Computed values

| compound | space group | system | theory | remark | result | experiment |
|---|---|---|---|---|---|---|
| monoclinic Mg₃Zn₅Se₄Te₄ | #6 | Sb_Te defect (site 3 of 4), 1/8 substitution | MACE-MPA-0+D3(BJ) (machine-learned potential) | - | substitution energy 1.49 eV | - |
| NbV₂Ga₂ | - | (001)-cut slab, thickness ≈ 10 Å, indexed as {110} in the underlying tetragonal cell, W substituted for the outermost V | DFT-PBEsol | - | work function 4.57 eV | - |
| tetragonal LaPdSb₂ | #129 | (100) surface, 8.9-Å-thick slab | DFT-HSE06 | doubtful: it includes the strain energy of another functional's geometry | surface energy 0.86 J/m² | - |
| Mg7PbGe4 | C2/m | close pair | DFT-r2SCAN | doubtful: the cells may differ in a second way, such as a distortion that only some of them made, so their differences needn't come from the stated change | interaction energy of the pair (negative for attraction) 0.032 eV | - |
| tetragonal Ca₂Pt₃ZnSi₄ | #115 | neutral V_Si defect (site 3 of 3), periodic cell with 40 atoms | HSEsol | - | density of states within about 0.4 eV of the Fermi level 0.303 states/eV per atom | - |
| trigonal Pt₅SSe₈Te | #156 | neutral V_Pt defect (site 5 of 5), 45-site supercell, all Δμ = 0 relative to the elemental phases | rVV10 | - | formation energy 2.05 eV | - |
| monoclinic La₂PdGe₂ | #12 | (010) surface, 6.6-Å-thick slab | DFT-HSE06 | doubtful: it includes the strain energy of another functional's geometry | surface energy 1.25 J/m² | - |
| tetragonal BaMg₂Bi₂ | #139 | (101) surface, 8.8-Å-thick slab | DFT-HSE06 | - | calculated band gap 1.20 eV | - |
| Rb2HOCl | P21/m | - | sX-LDA | - | calculated band gap 4.69 eV | - |
| trigonal KCrS₂ | #164 | (101̄0) surface, 9.3-Å-thick slab | HSE12 | - | calculated band gap 2.12 eV | - |
| Ti₃W₄ | - | (0001)-cut slab, approx. thickness: 13 Å, orientation: {111} (parent cubic basis) | DFT-r2SCAN | - | density of states within about 0.2 eV of the Fermi level 0.795 states/eV per atom | - |
| Ta₂W₂MoS₁₀ | - | nanosheet | HISS | - | ionization potential 6.35 eV | - |
| trigonal Ca₃PtGa₃Sn₂ | #157 | Bi_Sn defect, 1/6 substitution | r2SCAN+D3(BJ)-ATM | - | density of states within about 0.4 eV of the Fermi level 0.287 states/eV per atom | - |
| monoclinic K₂S₂O₅ | #11 | H_O defect (site 1 of 3), 1/20 substitution | HSE12s | - | calculated widest gap near the Fermi level 2.974 eV; calculated gap between filled and empty levels 2.974 eV; net spin moment of the cell 1 μB; largest spin moment on one atom 0.168 μB | - |
| Ag2In2Te3S | C2 | - | DFT-r2SCAN | - | hole mass (harmonic mean over directions) 0.185 m_e; energy of mixing from AgInTe2 and AgInS2 in the I-42d structure 15.78 meV/atom | - |
| monoclinic K₂WO₃S | #12 | - | DFT-HSE06 | - | lattice constant a 13.05 Å; lattice constant b 6.236 Å; lattice constant c 7.797 Å | - |
| hexagonal Be₂Hf | #191 | (112̄0) surface, 3.8-Å-thick slab | optB86b-vdW | - | density of states within about 0.2 eV of the Fermi level 1.107 states/eV per atom | - |
| hcp Hf | P63/mmc | - | PET-OMat-S (machine-learned potential) | - | volume 22.4 Å³ per atom | volume = 22.38 Å³/atom (diffraction) |
| LaPtAuAl₂ | - | (100)-cut slab, slab thickness of about 9 Å, indexed in the ordered cell, Al atoms nearest the surface replaced with Ga | DFT-HSE06 | - | density of states within about 0.2 eV of the Fermi level 0.484 states/eV per atom | - |
| cubic Li₈Be₄Sn₃Ge | #215 | - | MACE-MPA-0 (machine-learned potential) | - | volume 13.9 Å³ per atom | - |
| Fe2Al3Si | Fd-3m | Ge substituting for Si, 1 in 4 | DFT-HSE06 | - | substitution energy 1.03 eV | - |
| monoclinic MnSn₂O₂Cl₂ | #12 | nanosheet, thickness of 2 layers | HSEsol | not the ground state | electron affinity 3.38 eV | - |
| orthorhombic Nb₈As₃P₅ | #25 | - | optB86b-vdW | - | density of states within about 0.4 eV of the Fermi level 0.295 states/eV per atom | - |
| cubic HInO₂ | #198 | Pb_In defect, 1/8 substitution | DFT-HSE06 | doubtful: the moment doesn't fit the electron count, so bands are partly filled on this k-mesh | calculated widest gap near the Fermi level 1.415 eV; calculated gap between filled and empty levels 0.000 eV; net spin moment of the cell 0.750 μB; largest spin moment on one atom 0.229 μB | HInO2 (Pmn21): optical gap = 3.7 eV (at an unstated temperature, by diffuse reflectance, on a powder) |